## ordered W0.5Mo0.5O3 (space group P21), +2.25% uniaxial strain along [100]
r2SCAN results
lattice constant a: 4.020 Å
density: 5.626 g/cm3
average nearest-neighbor distance: 1.783 Å
shortest W–X distance (X in the first shell): 1.757 Å
distance from W to its farthest first-shell neighbor: 2.267 Å

## NbMoN2 (space group P-3m1), at 15 GPa
r2SCAN results
lattice constant a: 2.846 Å
unit cell dimension c: 5.698 Å
density: 9.013 g/cm3
average nearest-neighbor distance: 2.166 Å
shortest Nb–X distance (X in the first shell): 2.192 Å
distance from Nb to its farthest first-shell neighbor: 2.192 Å

## HfZr2TiO8 (space group P-42m), -0.75% uniaxial strain along [001]
PBEsol results
lattice constant a: 5.057 Å
unit cell dimension c: 4.996 Å
density: 6.976 g/cm3
average nearest-neighbor distance: 1.984 Å
shortest Zr–X distance (X in the first shell): 2.101 Å
distance from Zr to its farthest first-shell neighbor: 2.302 Å

## Ba4HfZrTi2O12 (space group Amm2), -1% biaxial strain in the (100) plane
PBE results
lattice constant a: 8.217 Å
lattice constant b: 8.182 Å
unit cell dimension c: 8.332 Å
density: 6.562 g/cm3
average nearest-neighbor distance: 2.144 Å
shortest Zr–X distance (X in the first shell): 2.049 Å

## Sr2FeVO6 (space group P4/mmm), at 4 GPa
PBEsol results
lattice constant a: 3.787 Å
unit cell dimension c: 7.533 Å
density: 5.810 g/cm3
average nearest-neighbor distance: 2.024 Å
shortest V–X distance (X in the first shell): 1.841 Å
distance from V to its farthest first-shell neighbor: 1.894 Å

## Al3SbAs2 (space group P3m1)
PBE results
lattice constant a: 4.171 Å
unit cell dimension c: 10.23 Å
density: 3.797 g/cm3
average nearest-neighbor distance: 2.515 Å
shortest As–X distance (X in the first shell): 2.483 Å
distance from As to its farthest first-shell neighbor: 2.530 Å

## ordered Ta0.75Nb0.25O2 (space group P2/m)
PBE results
lattice constant a: 4.980 Å
lattice constant b: 2.904 Å
unit cell dimension c: 9.972 Å
density: 8.795 g/cm3
average nearest-neighbor distance: 2.024 Å
angle β between the conventional lattice vectors a and c: 90.02 deg

## pyrochlore AgTaO3 (space group Fd-3m)
r2SCAN results
lattice constant a: 10.42 Å
density: 7.916 g/cm3
average nearest-neighbor distance: 2.107 Å
shortest O–X distance (X in the first shell): 1.973 Å
distance from O to its farthest first-shell neighbor: 1.973 Å
expt.: AgTaO3 (perovskite type): density = 9.244 g/cm³ (X-ray cell volume)

## NbSiC2 (space group P3m1)
PBE results
lattice constant a: 3.212 Å
unit cell dimension c: 16.58 Å
density: 4.878 g/cm3
average nearest-neighbor distance: 1.969 Å
shortest C–X distance (X in the first shell): 1.904 Å
distance from C to its farthest first-shell neighbor: 2.157 Å

## ordered Cs0.75Rb0.25 (space group Fm-3m)
PBEsol results
lattice constant a: 11.76 Å
density: 1.978 g/cm3
average nearest-neighbor distance: 5.092 Å
shortest Cs–X distance (X in the first shell): 5.092 Å
distance from Cs to its farthest first-shell neighbor: 5.092 Å

## ordered Si0.5Ge0.5C7 (space group Imm2), -1.5% biaxial strain in the (001) plane
PBE results
lattice constant a: 5.293 Å
lattice constant b: 5.373 Å
unit cell dimension c: 7.805 Å
density: 4.023 g/cm3
average nearest-neighbor distance: 1.590 Å
shortest C–X distance (X in the first shell): 1.509 Å

## AuCuSn8 (space group C222), +0.5% uniaxial strain along [010]
PBE results
remark: doubtful: the k-mesh, or the interpolation on it, may be too coarse
lattice constant a: 6.636 Å
unit cell dimension c: 6.524 Å
density: 7.880 g/cm3
average nearest-neighbor distance: 2.823 Å
shortest Sn–X distance (X in the first shell): 2.805 Å
distance from Sn to its farthest first-shell neighbor: 3.131 Å

## ordered Sn0.5Ge0.5O2 (space group P321), at 2 GPa
r2SCAN results
lattice constant a: 5.231 Å
unit cell dimension c: 9.846 Å
density: 3.635 g/cm3
average nearest-neighbor distance: 1.809 Å
shortest O–X distance (X in the first shell): 1.714 Å
distance from O to its farthest first-shell neighbor: 1.937 Å

## ordered NiGe0.5Si0.5 (space group P21/m)
PBEsol results
lattice constant a: 5.235 Å
lattice constant b: 3.373 Å
unit cell dimension c: 5.669 Å
density: 7.237 g/cm3
average nearest-neighbor distance: 2.294 Å
angle β between the conventional lattice vectors a and c: 90.09 deg

## Al3Ga2As3Sb2 (space group R3m)
PBE results
lattice constant a: 4.193 Å
unit cell dimension c: 51.47 Å
density: 4.377 g/cm3
average nearest-neighbor distance: 2.526 Å

## β-GeTe
r2SCAN results
lattice constant a: 5.969 Å
density: 6.254 g/cm3
average nearest-neighbor distance: 2.984 Å
expt.: a = 6 Å (cubic rock-salt), density = 6.14 g/cm³ (halite)

## Pb2SSe, sheet
LDA results
lattice constant a: 4.207 Å
lattice constant b: 8.410 Å
average nearest-neighbor distance: 2.712 Å
height difference Δz between the highest and lowest atoms: 2.839 Å
shortest S–X distance (X in the first shell): 2.651 Å
distance from S to its farthest first-shell neighbor: 2.930 Å

## WTi2 (space group I4/mmm), +0.75% biaxial strain in the (001) plane
PBEsol results
lattice constant a: 3.215 Å
unit cell dimension c: 9.350 Å
density: 9.606 g/cm3
average nearest-neighbor distance: 2.695 Å
shortest W–X distance (X in the first shell): 2.695 Å
distance from W to its farthest first-shell neighbor: 2.695 Å

## BiSbTe3, nanosheet
PBEsol results
lattice constant a: 4.290 Å
average nearest-neighbor distance: 3.039 Å
height difference Δz between the highest and lowest atoms: 7.431 Å

## Cr2AlB2 (space group Cmmm), -0.5% biaxial strain in the (100) plane
PBEsol results
lattice constant a: 2.909 Å
lattice constant b: 10.92 Å
unit cell dimension c: 2.887 Å
density: 5.526 g/cm3
average nearest-neighbor distance: 2.006 Å
shortest Cr–X distance (X in the first shell): 2.143 Å
expt.: Cr2AlB2 (Cmmm): a = 2.939, b = 11.06, c = 2.971 Å (powder X-ray diffraction, on the paper's own axes)

## Zr4Hf3N7 (space group C2/m), +1% biaxial strain in the (001) plane
r2SCAN results
lattice constant a: 14.19 Å
lattice constant b: 3.249 Å
unit cell dimension c: 7.865 Å
density: 9.891 g/cm3
average nearest-neighbor distance: 2.257 Å
shortest Hf–X distance (X in the first shell): 2.217 Å

## PbSi5C5Sn (space group P3m1), at 2 GPa
rev-vdW-DF2 results
lattice constant a: 3.111 Å
unit cell dimension c: 19.08 Å
density: 5.466 g/cm3
average nearest-neighbor distance: 2.000 Å
shortest Pb–X distance (X in the first shell): 2.789 Å
distance from Pb to its farthest first-shell neighbor: 3.111 Å

## Cd2ZnTe3 (space group Cm), +0.5% uniaxial strain along [001]
PBE results
lattice constant a: 23.78 Å
lattice constant b: 4.567 Å
unit cell dimension c: 7.976 Å
density: 5.479 g/cm3
average nearest-neighbor distance: 2.758 Å
shortest Zn–X distance (X in the first shell): 2.692 Å

## Zr6Co7Sn16 (space group Fm-3m)
PBE results
lattice constant a: 13.18 Å

## Mn2CoNiGe2 (space group P-6m2)
PBEsol results
lattice constant a: 4.026 Å
unit cell dimension c: 5.094 Å
density: 8.657 g/cm3
average nearest-neighbor distance: 2.393 Å

## GeSiC2 (space group R3m), at 1.5 GPa
PBE+D3(BJ) results
lattice constant a: 3.148 Å
unit cell dimension c: 16.43 Å
density: 4.407 g/cm3
average nearest-neighbor distance: 1.902 Å
shortest Ge–X distance (X in the first shell): 1.938 Å
distance from Ge to its farthest first-shell neighbor: 1.938 Å

## Ruddlesden–Popper Li2La2Ti3O10
PBEsol results
lattice constant a: 3.837 Å
unit cell dimension c: 26.25 Å
density: 5.116 g/cm3
average nearest-neighbor distance: 1.975 Å
shortest Li–X distance (X in the first shell): 2.021 Å
distance from Li to its farthest first-shell neighbor: 2.021 Å
expt.: a = 3.83, c = 26.56 Å (powder X-ray diffraction)

## ordered Ta0.5Nb0.5Si (space group R-3m), at 20 GPa
PBEsol results
lattice constant a: 3.490 Å
unit cell dimension c: 17.09 Å
density: 9.120 g/cm3
average nearest-neighbor distance: 2.466 Å
shortest Si–X distance (X in the first shell): 2.465 Å
distance from Si to its farthest first-shell neighbor: 2.470 Å

## PbCd2S3 (space group Cc), -3.6% uniaxial strain along [010]
PBEsol results
lattice constant a: 7.617 Å
lattice constant b: 13.10 Å
unit cell dimension c: 7.047 Å
density: 5.388 g/cm3
average nearest-neighbor distance: 2.552 Å
shortest Cd–X distance (X in the first shell): 2.508 Å

## WCS (space group C2/m), at 5 GPa
r2SCAN results
lattice constant a: 8.297 Å
lattice constant b: 3.072 Å
unit cell dimension c: 6.477 Å
density: 10.84 g/cm3
average nearest-neighbor distance: 2.061 Å
shortest W–X distance (X in the first shell): 2.179 Å

## HgZrCO (space group P3m1)
PBEsol results
lattice constant a: 3.634 Å
unit cell dimension c: 5.960 Å
density: 7.792 g/cm3
average nearest-neighbor distance: 2.036 Å

## AgGaSeS (space group I212121), -3% biaxial strain in the (001) plane
r2SCAN results
lattice constant a: 5.585 Å
lattice constant b: 5.802 Å
unit cell dimension c: 11.18 Å
density: 5.293 g/cm3
average nearest-neighbor distance: 2.374 Å
shortest S–X distance (X in the first shell): 2.296 Å